Crystal & Space group & System & measured & Theory & V/N [Å³/atom] \\
\hline
Sc$_{16}$Pt$_{15}$SbO$_{56}$ & R$\bar{3}$m & - & - & r2SCAN & 11 \\
Be$_2$Zr$_3$B$_4$ & C2/m & - & - & r2SCAN & 11 \\
Nb$_2$Te$_3$ & C2/m & - & - & r2SCAN & 27 \\
HfAl4C4 & P-3m1 & - & - & r2SCAN & 12 \\
Ti$_2$Sc$_2$O$_7$ & C2/m & - & - & r²SCAN+rVV10 & 13 \\
Al$_2$Pd$_8$Sb & C2/m & - & - & r2SCAN & 15 \\
Sr$_{24}$Ge$_7$O$_{40}$C & I$\bar{4}$m2 & - & - & r²SCANh & 14 \\
HfNF & P2$_1$/c & spin-paired calculation & - & r2SCAN & 12 \\
TlSc$_{3}$N$_{2}$ & #194 & - & - & r2SCAN & 15 \\
A15 RhNb$_3$ & - & - & volume = 16.73 Å³/atom (diffraction) & r²SCAN+rVV10 & 17 \\
Na2UO4 & Pbam & - & Na2UO4 (Pccn): volume = 14.49 Å³/atom (diffraction) & r2SCAN & 14 \\
Ti$_8$Al$_7$InN$_{16}$ & P$\bar{1}$ & spin-paired calculation & - & r2SCAN & 9 \\